Computed values

Q: What does DFT (LDA) give for Cu5NiSn2 (Pmm2) (+2.4% uniaxial strain along [001])?
A: The calculated band gap is 0.00 eV.

Q: What does DFT (PBEsol) give for Co5NiGe3Si3 (Imm2)?
A: The calculated band gap is 0.00 eV.

Q: What does DFT (LDA) give for W4S7Te (Cm) (+0.8% uniaxial strain along [100])?
A: The calculated band gap is 0.82 eV.

Q: What does hybrid DFT (HSE06) give for Au2P3 (C2/m) (+4.5% uniaxial strain along [001]) (remark: doubtful: so small a gap may close between the k-points)?
A: The calculated band gap is 0.05 eV.

Q: What does GW (G0W0@PBE) give for B2SbAs (P-4m2, #115)?
A: The calculated band gap is 1.29 eV.

Task: estimate the HSE06@PBE result for WMo3O12 (Pm) (+2.4% uniaxial strain along [100], other dimensions held).
Answer: calculated band gap 3.40 eV

Q: What does HSE06@PBE give for C2SiN4 (Cc) (+0.75% shear strain between [010] and [001]) (remark: doubtful: the k-points may have missed a band edge, or a crossing of bands)?
A: The calculated band gap is 2.93 eV.

Q: What does PBE+D3(BJ) give for Al2NP (P-6m2, #187) (4 GPa)?
A: The calculated band gap is 0.00 eV.

Task: estimate the HSE06@PBE result for Zn5CdS6 (P3m1, #156) ((0001) biaxial strain, ε_∥ = +3%, ε_⊥ = 0).
Answer: calculated band gap 2.41 eV

Q: What does HSE06@PBE give for α-quartz SiO2 (P3221) (+1.2% biaxial strain in the (0001) plane)?
A: The calculated band gap is 7.46 eV.
As measured, unstrained SiO2 (quartz, P3121) has a band gap of 9.0 eV (approximate).

Q: What does GW (G0W0@PBE) give for calcite-type gallium borate?
A: The calculated band gap is 6.67 eV.

Task: estimate the DFT (PBE) result for Zn2MgO3 (Cm, #8) (44% unlike-species pairs, Cm ordering).
Answer: calculated band gap 1.41 eV
When Zn2MgO3 (alloy, P63mc) is measured, the band gap is 3.99 eV (film, optical transmission).

Task: estimate the DFT (PBE) result for Mo2NaO4 (I41/amd, #141).
Answer: calculated band gap 0.00 eV

Q: What does DFT (PBEsol) give for PbNi2ZrCa (Cmmm, #65) (2 GPa)?
A: The calculated band gap is 0.00 eV.

Q: What does DFT (r2SCAN) give for thorianite (thorium dioxide) ([001]–[110] shear strain: +3.6%)?
A: The calculated band gap is 4.89 eV.
When unstrained ThO2 (fluorite (cubic), Fm-3m) is measured, the band gap is 5.4 eV (single crystal, spectroscopic ellipsometry).

Q: What does WC give for Cu7Ni (Cmmm, #65)?
A: The calculated band gap is 0.00 eV.

Q: What does DFT (LDA) give for Ga6N5P (Cm, #8) ([010] axis strained uniaxially by +3%)?
A: The calculated band gap is 0.00 eV.

Q: What does DFT (r2SCAN) give for TiHfN (Cmmm, #65) ([100] axis strained uniaxially by -1%)?
A: The calculated band gap is 0.00 eV.

Q: What does PBE0 give for rock-salt CaS (Fm-3m)?
A: The calculated band gap is 4.68 eV.
As measured, CaS (Fm-3m) has a band gap of 4.4 eV (indirect).

Q: What does HSEsol give for Sc2InGaO6 (R3)?
A: The calculated band gap is 4.88 eV.

Q: What does DFT (LDA) give for CoFeC2O6 (R-3, #148) (-0.8% (0001) biaxial strain)?
A: The calculated band gap is 0.00 eV.

Task: estimate the PBE0@PBE result for barium iodide (P-3m1, #164).
Answer: calculated band gap 5.13 eV

Task: estimate the DFT (PBEsol) result for BiAlO3 (R3m).
Answer: calculated band gap 2.43 eV

Task: estimate the r2SCANh result for Ti2CaBaO6 (P4/mmm, #123).
Answer: calculated band gap 3.07 eV

Q: What does PBE0@PBE give for 2H-SiC (P63mc) (+1.5% biaxial strain in the (0001) plane, other dimensions held)?
A: The calculated band gap is 3.96 eV.
As measured, unstrained SiC (2H, P63mc) has a band gap of 3.3 eV (indirect).

Q: What does DFT (r2SCAN) give for Ge4S3Se5 (C2) (+2% biaxial strain in the (001) plane, other dimensions held)?
A: The calculated band gap is 2.13 eV.

Task: estimate the HSE06@PBE result for a sheet of LaOBiS2 (-0.8% biaxial strain in its plane).
Answer: calculated band gap 1.29 eV

Q: What does DFT (r2SCAN) give for RuTaBa2O6 (P4/mmm, #123)?
A: The calculated band gap is 0.00 eV.

Task: estimate the DFT (PBE) result for Ti3Zr4TaSi8 (Pm, #6).
Answer: calculated band gap 0.00 eV

Task: estimate the LDA (VWN) result for Pt3Zr2Se10 (P-3m1, #164).
Answer: calculated band gap 0.00 eV

Q: What does GFN1-xTB (tight binding) give for ordered Sn0.125Si0.375Ge0.5 (P-4m2, #115) ([001] axis strained uniaxially by -1.6%)?
A: The calculated band gap is 0.21 eV.

Task: estimate the rev-vdW-DF2 result for Ca3P2As4Cl4 (P3m1) (on the lattice of Pb3P2As4Cl4).
Answer: calculated band gap 0.00 eV